Simulation summary

At the HSE06@PBE level, an atomically thin sheet of ordered Sn0.5Ge0.5S0.5Se0.5 (space group P2_1/m) (N = 2 layers) shows a computed smallest direct gap of 1.522 eV.
According to SevenNet-0 (machine-learned potential), the v_N⁰ defect in ordered Ta0.5Nb0.5N (space group P-6m2) (36-site supercell, all Δμ = 0 relative to the elemental phases) has a formation energy of 3.4 eV.
According to revPBE+D3(BJ), InGa3Al2As6 (space group Pm) (remark: doubtful: it includes the strain energy of another functional's geometry) has an energy of mixing from In2AlAs3 and Ga2AlAs3 in the Pm structure of 9.799 meV/atom.
At the DFT-PBEsol level, strontium (space group Im-3m) shows a lattice constant a of 4.677 Å, a density of 2.844 g/cm³, a mean distance to the nearest neighbour of 4.050 Å and a shortest distance between two atoms of 4.050 Å. When it is measured, a = 4.85 Å (γ (bcc), high-temperature phase) and the density is 2.52 g/cm³ (γ, bcc, high-temperature phase, actual measurement temperature unclear).
According to DFT-PBEsol, MgZn2S2Se (space group P3m1) has a bulk modulus of 66 GPa.
At the r2SCAN+rVV10 level, the F_i⁰ defect in TiSn2Se6 (space group P-3m1) (36-site supercell, all Δμ = 0 relative to the elemental phases) (remark: doubtful: it includes the strain energy of another functional's geometry) shows a formation energy of -1.4 eV.
At the DFT (r2SCAN) level, the (001) surface plane of Mg2LaNi (space group Cmcm) (thickness t = 8.2 Å) (remark: doubtful: it includes the strain energy of another functional's geometry) shows a surface energy of 1.0 J/m².
According to PET-OMAD-S (machine-learned potential), diamond cubic silicon has a shear modulus (Hill average) of 50.73 GPa, a Young's modulus (Hill average) of 127.6 GPa, an elastic constant C11 of 137.4 GPa, an elastic constant C12 of 63.01 GPa, an elastic constant C44 of 62.44 GPa and a Poisson's ratio (Hill average) of 0.258. Experimentally, it has a shear modulus of 67 GPa (diamond, 298 K, in the (111) plane), a Young's modulus of 160 GPa (roughly), a C11 of 165.64 GPa (single crystal, 298 K, pure, ultrasonic), a C12 of 63.93 GPa (298 K), a C44 of 79.2 GPa (diamond, single crystal) and a Poisson's ratio of 0.27 (298 K).
At the PBE+D3(BJ) level, the (110) surface plane of sodium sulfide (space group Fm-3m) (thickness t = 20.3 Å) (remark: doubtful: it includes the strain energy of another functional's geometry) shows a surface energy of 0.6 J/m².
At the DFT-PBE level, the (100) surface plane of PdNi (space group Pmmn) (thickness t = 8.1 Å) shows a mean distance to the nearest neighbour of 2.484 Å, a distance between the film's outermost nuclei of 6.807 Å and a shortest distance between two atoms of 2.431 Å.
According to DFT-PBEsol, the (010) surface plane of ordered Cd0.25Zn0.75O (space group Cm) (thickness t = 8.3 Å) has an ionization potential of 5.9 eV.
According to DFT-PBEsol, iron trigallide (space group P4_2/mnm) has a computed smallest direct gap of 0.623 eV.
At the DFT-PBEsol level, a neutral P vacancy in Al3NPSb (space group Cm) (36-atom cell) shows a density of states within about 0.4 eV of the Fermi level of 0.183 states/eV per atom.
At the DFT-PBE level, a (11-20) film of HgCdSe2 (about 9 Å thick, with S for the outermost Se) shows an ionization potential of 5.7 eV.
At the DFT-PBEsol level, the (100) surface of rutile VO2 (space group P42/mnm) (4.5 Å film) shows a surface energy of 0.8 J/m².
According to PBE+D3(BJ), the v_Pt⁰ defect (site 1 of 3) in SnPt3S2Se6 (space group P3m1) (36-site supercell, all Δμ = 0 relative to the elemental phases) (remark: doubtful: it relaxed to a cell whose proportions differ from the given one's by over 8%) has a formation energy of 3.4 eV.
According to DFT-PBEsol, lead chromate (space group Cmmm) has a net magnetic moment of 0.3 μB per atom.
At the TPSS level, Zr substituting for Ti in ScTiN2 (space group Pmmn) (1 in 8) shows a density of states within about 0.4 eV of the Fermi level of 0.289 states/eV per atom.
According to DFT-PBE, the (11-20) surface plane of ordered Ga0.8Al0.2Sb (space group R3m) (thickness t = 8.7 Å) (remark: doubtful: it includes the strain energy of another functional's geometry) has a surface energy of 0.5 J/m².
At the HSEsol level, the (110) surface of zinc-blende AlP (space group F-43m) (7.8 Å film) shows a computed smallest direct gap of 2.526 eV. Experiment gives bulk AlP (zincblende, F-43m) a smallest direct gap of 3.62 eV (300 K, excitonic gap, photoluminescence).
According to DFT-PBEsol, matlockite-type BaFI (space group P4/nmm) has a static dielectric constant of 10. Experimentally, BaFI (P4/nmm) has a static permittivity of 8.8.
According to DFT (r2SCAN), the B_N defect (site 1 of 2) in Hf4CN3 (space group Cmmm) (16.7% B doping) has a lattice constant a of 6.482 Å, a lattice constant b of 9.162 Å, a lattice constant c of 3.240 Å, a mean distance from the doped site to its 6 nearest neighbours of 2.287 Å and a change in volume per atom of 2.557 %.
According to rev-vdW-DF2, SbBN2 (space group P-3m1) has a lattice constant a of 2.861 Å and a lattice constant c of 15.85 Å.
At the DFT (r2SCAN) level, the Mg_In defect in In2GaP3 (space group Imm2) (substituted fraction x = 1/10) shows a lattice constant a of 4.036 Å, a lattice constant b of 12.18 Å, a lattice constant c of 5.783 Å, a mean distance from the doped site to its 4 nearest neighbours of 2.516 Å and a change in volume per atom of -0.463 %.
According to DFT (r2SCAN), a neutral Mn vacancy in layered Li2MnO3 (space group C2/m) (36-atom cell, from the pure elements) (remark: doubtful: it includes the strain energy of another functional's geometry) has a formation energy of 10.8 eV.
According to DFT-PBEsol, Mg substituting for Sn in Si2GeSn (space group P3m1) (25% Mg) has a density of states within about 0.4 eV of the Fermi level of 0.192 states/eV per atom.
According to rev-vdW-DF2, the v_Ti⁰ defect in ordered Hf0.5Ti0.5Se2 (space group P-3m1) (24-atom supercell) has a density of states within about 0.4 eV of the Fermi level of 0.399 states/eV per atom.
According to DFT-PBEsol, the Al_Si defect (site 1 of 2) in ordered Hf0.5Zr0.5SiO4 (space group I-4m2) (substituted fraction x = 1/6) (remark: doubtful) has a net spin moment of the cell of 0.483 μB and a largest spin moment on one atom of 0.043 μB.
According to DFT-PBEsol, La2OSe2 (space group P2_1/c) has a lattice constant a of 8.881 Å, a lattice constant b of 7.395 Å, a lattice constant c of 7.362 Å, a density of 6.294 g/cm³, a mean distance to the nearest neighbour of 2.629 Å and a β of the conventional cell of 99.59 °.
According to PBE+D3, the v_Te⁰ defect in ordered GaTe0.25Se0.75 (space group P3m1) (32-site supercell, all Δμ = 0 relative to the elemental phases) (remark: doubtful: it includes the strain energy of another functional's geometry) has a formation energy of 1.8 eV.
According to DFT-PBEsol, the Cu_Cd defect in ordered Cd0.5Zn0.5Se0.5Te0.5 (space group R3m) (substituted fraction x = 1/7) has a lattice constant a of 4.255 Å, a lattice constant c of 20.95 Å, a mean distance from the doped site to its 4 nearest neighbours of 2.445 Å and a change in volume per atom of -2.619 %.
At the rev-vdW-DF2 level, the (001) surface plane of B27-titanium monoboride (thickness t = 6.7 Å) shows a work function of 3.9 eV.